First-principles data

Formula; Space group; Case; Theory; Remark; Result; experiment
YLuCr2O8 (yttrium lutetium chromium oxide); I-4m2; spin-polarized, FM; OFR2; doubtful: it includes the strain energy of another functional's geometry; formation energy -2.66 eV per atom; -
Be3HgTe4; P-43m; -; HSE06; -; "elastic constant C44 37.54 GPa; Poisson's ratio (Hill average) 0.265; longitudinal speed of sound in a polycrystal 3.987 km/s; transverse speed of sound in a polycrystal 2.255 km/s; elastic Debye temperature 254.2 K"; -
ZrSeTe; C2/m; -; r2SCAN+rVV10; -; volume 28.7 Å³ per atom; -
MgAg2SiTeSe3; Cm; Cm configuration, 50% heteroatomic pairs; PBEsol; -; energy relative to the Cm order with 67% unlike pairs 73.73 meV/atom; -
C2H8BrN; C2/m; -; LDA; -; calculated band gap 4.64 eV; -
MgSc2Ir intermetallic; P4/mmm; under biaxial strain of +1% in the (110) plane; vdW-DF-C09; -; volume 20.1 Å³ per atom; -
Cu4AgSn intermetallic; C2; -; HSE06; -; density of states within about 0.2 eV of the Fermi level 0.217 states/eV per atom; -
UAu2 intermetallic; Cmcm; -; WC; -; "density of states within about 0.2 eV of the Fermi level 2.663 states/eV per atom; spin polarisation near the Fermi level 72.91 %; largest spin moment on one atom 2.174 μB"; UAu2 (P6/mmm): ordered moment = 1 μB (for U, 2 K, magnetometry and neutron diffraction)